formula, symmetry, system, experimental value, method, remark, result
triclinic Cu2AgCo9, No. 2, ε_biax = -1% in the (001) plane, -, hybrid DFT (HSE06), -, "density of states within about 0.4 eV of the Fermi level 0.297 states/eV per atom; spin polarisation near the Fermi level -28.72 %; largest spin moment on one atom 2.212 μB; energy relative to the unstrained cell 1.513 meV/atom; mean in-plane stress, positive in tension -1.826 GPa"
orthorhombic Sn2Nb, No. 70, ε_biax = -0.8% in the (001) plane, unstrained Sn2Nb (Fddd): volume 22.19 Å³/atom (diffraction), PET-OMat-S (machine-learned potential), -, volume 22.6 Å³/atom
rhombohedral Mn3VSe6, No. 148, -, -, OFR2, -, net moment 1.40 μB/atom
tetragonal GaZnCu2Te4, No. 82, -, -, DFT (PBEsol), -, lowest optical phonon at the zone centre (negative if imaginary) 58.78 cm⁻¹
Y2SnC, P63/mmc, -, -, rev-vdW-DF2, -, density of states within about 0.2 eV of the Fermi level 0.381 states/eV per atom
orthorhombic InPSTe2, No. 44, -, -, MACE-MPA-0 (machine-learned potential), without LO-TO splitting, top optical phonon 235 cm-1
cubic RhMo3, No. 223, ε_biax = +1.5% in the (110) plane, -, DFT (r2SCAN), -, volume 15.5 Å³/atom
tetragonal In2B3N3P2, No. 119, -, -, DFT (r2SCAN), -, volume 13.1 Å³/atom
cubic Al2Pd, No. 225, at 16 GPa, -, DFT (LDA), -, density of states within about 0.2 eV of the Fermi level 0.356 states/eV per atom; mean Fermi velocity 10.92 10⁵ m/s
orthorhombic Ni2PdFe2Mn, No. 47, at 4.5 GPa, -, DFT (PBEsol), -, net moment 0.00 μB/atom
CH4N2Se, P21212, -, -, HSE12s+SOC, -, calculated smallest direct gap 4.126 eV
rhombohedral Bi2Se2Te, No. 160, -, "Bi2Se2Te (skippenite, R-3m): density 7.94 g/cm³ (calculated from X-ray cell)", HSE06+D3, -, lattice constant a 4.210 Å; lattice constant c 30.01 Å; density 7.606 g/cm³; mean distance to the nearest neighbour 2.960 Å; shortest distance from Se to its first shell of neighbours 2.861 Å; longest distance from Se to its first shell of neighbours 3.093 Å
Sr2Au3ZnGa4, P-4m2, -, -, PET-OMat-S (machine-learned potential), -, shear modulus (Hill average) 9.84 GPa; Young's modulus (Hill average) 27.95 GPa; elastic constant C11 85.64 GPa; elastic constant C12 32.52 GPa; elastic constant C13 52.80 GPa; elastic constant C33 82.10 GPa
Ti2Al2C3, C2/m, +4.5% shear strain between [001] and [010], -, SevenNet-0 (machine-learned potential), -, energy relative to the unstrained cell 6.618 meV/atom; shear stress 4.020 GPa
CoPt3Ni2Ti3, Imm2, -, -, hybrid DFT (HSE06), -, calculated band gap 0.00 eV
rhombohedral Tl2SrBaI6, No. 146, uniaxial strain ∥ [0001]: +3%, -, PBE0, -, onset of strong absorption (10 per μm) 5.160 eV; reflectance at 589 nm 9.984 %; refractive index at 589 nm 1.924; extinction coefficient at 589 nm 0.000; refractive index at 193 nm 2.260; extinction coefficient at 193 nm 1.463
KMnBiCl6, P312, spins ferromagnetic, -, DFT (PBEsol), -, net moment 0.56 μB/atom
hexagonal AsS, No. 186, -, -, rev-vdW-DF2, -, density of states within about 0.2 eV of the Fermi level 0.814 states/eV per atom; mean Fermi velocity 3.736 10⁵ m/s; energy relative to the C2/c structure 488.7 meV/atom
tetragonal Sn2Cu2Ca, No. 129, -, -, SevenNet-0 (machine-learned potential), -, energy of formation -0.31 eV/atom
CdZnSnSe4, I-4, -, -, hybrid DFT (HSE06), -, mean electron mass 0.16 m_e
tetragonal Zn2Pb2SeTe3, No. 115, at 1.5 GPa, -, DFT (r2SCAN), -, median energy of the optical transitions 3.575 eV
monoclinic Ta2Sn2O7, No. 12, -, Ta2Sn2O7 (Fd-3m): volume 13.04 Å³/atom (diffraction), DFT (r2SCAN), -, volume 14.0 Å³/atom
cubic BiNa2Cs, No. 225, lattice fixed to that of CsNa2Sb, -, PBEsol+D3, -, bulk modulus 22 GPa
Cu2MnSiSSe3, Cm, -, -, PBEsol+U, -, volume 20.6 Å³/atom
Re6CoNi, P-6m2, on the lattice of Cu6CoNi, -, DFT (r2SCAN), -, density of states within about 0.2 eV of the Fermi level 0.696 states/eV per atom
tetragonal Ni7Mn, No. 139, lattice fixed to that of MnFe7, -, DFT (r2SCAN), -, density of states within about 0.2 eV of the Fermi level 1.220 states/eV per atom; spin polarisation near the Fermi level -77.17 %; largest spin moment on one atom 3.633 μB
tetragonal GaCu2AgTe4, No. 121, "biaxially strained by +2% in the (001) plane, cell otherwise fixed", -, AM05, -, density of states within about 0.2 eV of the Fermi level 0.648 states/eV per atom
hexagonal GeSe, No. 194, at 2 GPa, GeSe (Pnma) at ambient pressure: volume 22.57 Å³/atom (diffraction), DFT (LDA), -, volume 20.7 Å³/atom
C8H14O4, P1, at 1 GPa, -, MN12-SX, -, calculated smallest direct gap 6.995 eV
rhombohedral ZnHg2BeTe4, No. 160, -, -, DFT (r2SCAN), -, volume 30.4 Å³/atom
monoclinic AlScLa2O6, No. 12, -, -, vdW-DF2, -, mean electron mass 3.29 m_e
ScSiSe3, R-3, +3% biaxial strain in the (0001) plane, -, r2SCANh, -, calculated smallest direct gap 2.240 eV